Simulation summary

DFT-HSE06 predicts that hexagonal ordered Mg0.5Zn0.5O (#187) (at p = 2 GPa) has a theoretical Eg of 2.85 eV. Experiment gives Mg0.5Zn0.5O (alloy) a band gap of 4.5 eV (film). DFT-r2SCAN gives SnCl3 (C2/m) a theoretical Eg of 3.10 eV. DFT-HSE06 gives Ca4Si2Se7S (Pm) (-0.8% biaxial strain in the (100) plane) a theoretical Eg of 3.33 eV. DFT-PBEsol predicts that orthorhombic CsYLuF7 (#38) (same cell size and shape as CsLuScF7) has a theoretical Eg of 6.35 eV. optB86b-vdW+SOC gives inverse Heusler Mn2RuSn (F-43m) a theoretical Eg of 0.00 eV. HSE12s predicts that tetragonal LaZrCo2 (#123) has a theoretical Eg of 0.00 eV. HISS gives cubic boron arsenide (uniaxially strained by +3% along [001], zero transverse strain) a theoretical Eg of 1.94 eV. Measurements on unstrained BAs (cubic (zinc blende), F-43m) find a band gap of 1.82 eV (single crystal, 300 K, UV-visible absorption). r2SCAN+D3(BJ) gives orthorhombic Sr2ZnO3 (#62) (+2% equibiaxial strain in (100), other strain components zero) a theoretical Eg of 3.06 eV. DFT-r2SCAN gives tetragonal Ni2AuCd (#123) ([100] axis strained uniaxially by -0.5%) a theoretical Eg of 0.00 eV. HSE03+SOC predicts that CaScNi2As2 (P-3m1) has a theoretical Eg of 0.00 eV. DFT-HSE06 gives trigonal indium(I) selenide (In2Se) (#164) a theoretical Eg of 0.00 eV. r2SCAN+D3(BJ) predicts that ScPS2Se2 (C2) has a theoretical Eg of 1.27 eV. DFT-PBEsol predicts that hexagonal KBrCl2 (#194) has a theoretical Eg of 2.42 eV. HISS+SOC predicts that monoclinic Cu2ZnGeS3Te (#8) ([001]–[010] shear strain: +1.5%) has a theoretical Eg of 1.73 eV. HLE17 predicts that Ge2SeTe (R3m) has a theoretical Eg of 0.82 eV. HSE12 predicts that trigonal GeSi2 (#164) (under biaxial strain of -3% in the (0001) plane) has a theoretical Eg of 1.01 eV. WC predicts that In5C3N (P63mc) has a theoretical Eg of 0.00 eV. HISS predicts that FrLiCuPo2 (I-4m2) has a theoretical Eg of 0.00 eV. HISS+SOC predicts that Pt2CuGa (Pmmm) has a theoretical Eg of 0.00 eV. DD-RSH-CAM gives monoclinic CaBi2S3O (#8) a theoretical Eg of 1.99 eV. WC+SOC predicts that trigonal AlB3P2As2 (#156) (under biaxial strain of -1% in the (0001) plane) has a theoretical Eg of 0.00 eV. DFT-HSE06 gives cubic CuAl7 (#225) (same cell size and shape as AgAl7) a theoretical Eg of 0.00 eV. MGGAC gives B20 manganese monosilicide a theoretical Eg of 0.00 eV. When MnSi (P213) is measured, the band gap is 0 eV (a metal, no gap). HSE06+D3(BJ) gives trigonal silver phosphate (Ag3PO4) (#164) a theoretical Eg of 1.40 eV.